Formula & Space group & Case & Functional & Result & experiment \\
\hline
cubic Br3CsPb & Pm-3m, cubic & uniaxial strain ∥ [110]: +0.5% & LDA & V/N 38.8 Å³/atom & unstrained Br3CsPb (Pm-3m): volume = 40.45 Å³/atom (diffraction) \\
K2PbGe2Te4 & C2/m & - & SevenNet-0 (machine-learned potential) & lowest Γ-point phonon frequency excluding acoustic modes (imaginary reported as negative) -30.62 cm-1 & - \\
Cu2TlAlSe4 & I-42m & - & r2SCAN & cell length a 5.779 Å; lattice parameter c 11.29 Å; theoretical density 5.939 g/cc; average nearest-neighbor distance ⟨d_NN⟩ 2.450 Å & - \\
Ti4TaC5 & I4/m & at 10 GPa & GFN1-xTB (tight binding) & V/N 9.0 Å³/atom & - \\
Al2MnNi3 & P4/mmm, tetragonal & - & SevenNet-l3i5 (machine-learned potential) & modulus of rigidity (Hill average) 28.29 GPa; modulus of elasticity (Hill average) 78.84 GPa; elastic stiffness c11 146.4 GPa; elastic stiffness c12 144.1 GPa; elastic stiffness c13 104.2 GPa; elastic stiffness c33 132.5 GPa & - \\
FeMg6Ge2 & P-62m & -4.5% biaxial strain in the (11-20) plane & SCAN & DOS within ~0.2 eV of E_F 0.361 states/eV per atom; degree of spin polarisation around E_F -14.69 %; highest spin moment of any atom 2.545 μB & - \\
Al3Co2W3 & P-62m, hexagonal & (11-20) plane strained biaxially by -2.4% & HSE06 & DOS within ~0.2 eV of E_F 0.438 states/eV per atom; strain energy per atom 14.81 meV/atom; mean in-plane normal stress in the tension-positive convention -6.653 GPa & - \\
CdCsF5Na2 & Immm, orthorhombic & - & PET-MAD-S 1.6 (machine-learned potential) & lowest Γ-point phonon frequency excluding acoustic modes (imaginary reported as negative) -75.70 cm-1 & - \\